Tl₃Ca₄O₉ (C2/m, no. 12)
functional: DFT (r2SCAN)
spin polarisation of the current, negative for the minority spin: -99 %
lowest plasma frequency of any direction: 0.47 eV
highest plasma frequency of any direction: 1.24 eV
resistivity times mean free path: 95.0 10⁻¹⁶ Ω m²
resistivity times mean free path, along the best axis: 45.2 10⁻¹⁶ Ω m²
resistivity times mean free path, along the worst axis: 269.4 10⁻¹⁶ Ω m²

Mo2MnB2 (P4/mbm)
functional: DFT (r2SCAN)
energy of formation: -0.50 eV/atom

Tc₂Fe₃Al₃ (Immm, no. 71)
functional: DFT (r2SCAN)
volume: 13.2 Å³/atom

chalcopyrite zinc tin antimonide
functional: DFT (r2SCAN)
calculated least direct gap: 0.18 eV
experiment: band gap 0.4 eV

Lu₂O₂(O₂) (C2/m, no. 12), (11-1) facet
functional: DFT (r2SCAN)
ionization energy: 5.44 eV

Ho₃Ga₄ (Immm, no. 71)
functional: r2SCAN+rVV10
remark: 4f moments left out; the magnetic order is undecided
largest atomic moment: 0.11 μB
magnetisation: 0.05 T
size of the spin polarisation at Fermi level: 28 %

TaNiAs (Pnma, no. 62)
functional: r2SCAN+rVV10
density: 12.54 g/cm³
energy above competing phases: 26 meV/atom
cohesive energy: 5.88 eV/atom
states at Fermi level: 0.12 per eV per atom

PbSb2Te4 (R-3m)
functional: r2SCAN+rVV10
calculated least direct gap: 0.47 eV